Within r2SCAN meta-GGA, Al substituting for Ge in cristobalite-like GeSe2 (space group I-42d) (25% Al) is found to have a calculated largest E_g near the Fermi energy of 1.389 eV and a calculated gap between the highest occupied and lowest unoccupied levels of 0.000 eV. As measured, undoped GeSe2 (amorphous) has an optical gap of 2.2 eV (optical absorption).
Al2GaAs3 (space group #119) was studied in HSE06@PBE, where its calculated largest E_g near the Fermi energy equals 1.983 eV and its calculated gap between the highest occupied and lowest unoccupied levels equals 1.983 eV.
Within rSCAN, ordered W0.5Mo0.5SSe (space group #187) is found to have a calculated largest E_g near the Fermi energy of 0.931 eV and a calculated gap between the highest occupied and lowest unoccupied levels of 0.931 eV. Experiment gives W0.5Mo0.5SSe (alloy, P63/mmc) an optical gap of 1.74 eV (nanostructure, UV-Vis absorbance).
Within HSE06@PBE, ordered LiTa0.5Nb0.5O3 (space group #146) is found to have a calculated largest E_g near the Fermi energy of 5.471 eV and a calculated gap between the highest occupied and lowest unoccupied levels of 5.471 eV.
Within GFN1-xTB (tight binding), zinc-blende BP (space group #216) is found to have a calculated largest E_g near the Fermi energy of 2.084 eV and a calculated gap between the highest occupied and lowest unoccupied levels of 2.084 eV. In the lab, it shows a band gap of 2.1 eV (zincblende, 300 K).
Within HSE06@PBE, a neutral S self-interstitial in Mo2SBr2 (space group #63) (30-atom cell) is found to have a calculated largest E_g near the Fermi energy of 1.834 eV and a calculated gap between the highest occupied and lowest unoccupied levels of 1.834 eV. In the lab, Mo2SBr2 (Cmcm) shows a band gap of 1.64 eV (single crystal, direct, freshly cleaved bulk crystal surface, p-type, scanning tunneling spectroscopy).
Within GGA-PBEsol, SnPbSTe (space group #160) is found to have a calculated largest E_g near the Fermi energy of 0.317 eV and a calculated gap between the highest occupied and lowest unoccupied levels of 0.317 eV.
Zn4CdMgO6 (space group #146) was studied in PBEsol+D3, where its calculated largest E_g near the Fermi energy equals 1.010 eV and its calculated gap between the highest occupied and lowest unoccupied levels equals 1.010 eV.
Within HSE06@PBE, a two-dimensional (2D) nanosheet of GeSSe is found to have a calculated largest E_g near the Fermi energy of 0.701 eV and a calculated gap between the highest occupied and lowest unoccupied levels of 0.701 eV.
Within PBE0, ordered MoS0.75Se0.5Te0.75 (space group #156) is found to have a calculated largest E_g near the Fermi energy of 0.751 eV and a calculated gap between the highest occupied and lowest unoccupied levels of 0.751 eV.
Within r2SCAN meta-GGA, a substitutional Ge impurity at the Ga site (site 2 of 2) in ordered Ga0.5Al0.5As0.5Sb0.5 (space group #6) (12.5% Ge) is found to have a calculated largest E_g near the Fermi energy of 0.361 eV and a calculated gap between the highest occupied and lowest unoccupied levels of 0.000 eV.
Within GGA-PBEsol, a substitutional Bi impurity at the Mg site in MgF2 (space group #74) (1 in 8) is found to have a calculated largest E_g near the Fermi energy of 3.919 eV and a calculated gap between the highest occupied and lowest unoccupied levels of 0.932 eV. In the lab, undoped MgF2 (P42/mnm) shows a band gap of 12.4 eV (reflectance).
Within GGA-PBE, a substitutional Sn impurity at the In site in InYN2 (space group #129) (1 in 8) (remark: doubtful) is found to have a calculated largest E_g near the Fermi energy of 0.599 eV.
GaAl2Sb3 (space group Cm) was studied in r2SCAN meta-GGA, where its calculated largest E_g near the Fermi energy equals 1.010 eV and its calculated gap between the highest occupied and lowest unoccupied levels equals 1.010 eV.
A neutral B antisite on the Al site (site 2 of 3) in Al3B5N8 (space group #8) (32-atom cell) was studied in GGA-PBEsol, where its calculated largest E_g near the Fermi energy equals 2.672 eV and its calculated gap between the highest occupied and lowest unoccupied levels equals 2.672 eV.
A neutral Se vacancy (3-fold site) in a sheet of Sb4SSe2Te3 (20-atom cell) was studied in HSE06@PBE, where its calculated largest E_g near the Fermi energy equals 0.385 eV and its calculated gap between the highest occupied and lowest unoccupied levels equals 0.293 eV.